Simulation summary

compound  space group  case  functional  remark  result  lab value
Co4HfZrSi4 (cobalt hafnium zirconium silicide)  Cmmm  applied [010]–[100] shear of +3.6%  revTPSS  -  density of states within about 0.2 eV of the Fermi energy 0.470 states/eV per atom  -
Mn2FeSb (manganese iron antimonide)  F-43m  -  PBEsol  doubtful  density of states within about 0.2 eV of the Fermi energy 0.856 states/eV per atom; mean magnitude of the group velocity on the Fermi surface 1.540 10⁵ m/s; spin polarization near the Fermi level 95.00 %; maximum atom-resolved spin moment 2.803 μ_B; arithmetic mean of the Voigt and Reuss shear moduli 88.95 GPa; VRH-averaged elastic modulus E 231.2 GPa  -
Cd2AsI  P3m1  constrained to the Hg2AsI lattice  PBEsol  -  density of states within about 0.2 eV of the Fermi energy 0.183 states/eV per atom; mean magnitude of the group velocity on the Fermi surface 4.868 10⁵ m/s  -
Ni3CoGe2Si2  Pm  -1.2% (001) biaxial strain  PBEsol  doubtful: the differences between the cells may be largely numerical noise or rounding  density of states within about 0.2 eV of the Fermi energy 0.283 states/eV per atom  -
epsilon-triiron nitride  -  +2% (11-20) biaxial strain  TPSS  -  density of states within about 0.2 eV of the Fermi energy 0.764 states/eV per atom; spin polarization near the Fermi level -45.32 %; maximum atom-resolved spin moment 2.131 μ_B  unstrained Fe3N (P6322): ordered moment = 2.2 μB (powder, for Fe, 4.2 K, time-of-flight neutron diffraction)
AgSb2Au  Cmmm  under an applied pressure of 1.5 GPa  PBE  -  density of states within about 0.2 eV of the Fermi energy 0.385 states/eV per atom; mean magnitude of the group velocity on the Fermi surface 12.25 10⁵ m/s  -
iron palladium (FePd)  Pm-3m  -  r²SCAN  not the ground state  density of states within about 0.2 eV of the Fermi energy 1.054 states/eV per atom; mean magnitude of the group velocity on the Fermi surface 3.335 10⁵ m/s; spin polarization near the Fermi level -76.40 %; maximum atom-resolved spin moment 3.304 μ_B  FePd (CuAu type, P4/mmm): ordered moment = 2.9 μB (for Fe, ordered state)
Ti2Pb2P3Cl3  P-6m2  under an applied pressure of 1.5 GPa  r²SCAN  -  density of states within about 0.2 eV of the Fermi energy 0.307 states/eV per atom  -
Ti2CN  R-3m  +2% (0001) biaxial strain  RPBE  -  density of states within about 0.2 eV of the Fermi energy 0.328 states/eV per atom; mean magnitude of the group velocity on the Fermi surface 5.904 10⁵ m/s  -
SrGaAl2Si (strontium gallium aluminum silicide)  P-3m1  -  PBE  -  density of states within about 0.2 eV of the Fermi energy 0.306 states/eV per atom; arithmetic mean of the Voigt and Reuss shear moduli 25.63 GPa; VRH-averaged elastic modulus E 65.91 GPa; elastic tensor component C11 93.12 GPa; elastic tensor component C12 44.28 GPa; elastic tensor component C13 26.01 GPa  -
HfSTe  -  isolated sheet  PBE  -  density of states within about 0.2 eV of the Fermi energy 0.149 states/eV per atom; average in-plane Young's modulus of the sheet 59.28 N/m  -
Li2FeCuO4 (lithium iron copper oxide)  I-4m2  -  PBE  -  density of states within about 0.2 eV of the Fermi energy 0.514 states/eV per atom; spin polarization near the Fermi level -17.46 %; maximum atom-resolved spin moment 2.665 μ_B  -
HfN  P63/mmc  -  PBEsol  doubtful: the k-mesh, or the interpolation on it, may be too coarse  density of states within about 0.2 eV of the Fermi energy 0.258 states/eV per atom; mean magnitude of the group velocity on the Fermi surface 5.294 10⁵ m/s  -
hcp Ta  P63/mmc  -  r²SCAN  -  density of states within about 0.2 eV of the Fermi energy 1.218 states/eV per atom; mean magnitude of the group velocity on the Fermi surface 5.072 10⁵ m/s  -
intermetallic PdFe3  R-3m  -  PBEsol  -  density of states within about 0.2 eV of the Fermi energy 0.951 states/eV per atom; mean magnitude of the group velocity on the Fermi surface 2.850 10⁵ m/s; spin polarization near the Fermi level -61.20 %; maximum atom-resolved spin moment 2.726 μ_B  -
Ni3PtGeSi3  Pm  +2% strain along [100], no Poisson relaxation  PBEsol  -  density of states within about 0.2 eV of the Fermi energy 0.287 states/eV per atom; E_strained − E_unstrained 4.370 meV/atom; uniaxial stress (tension positive) 5.358 GPa  -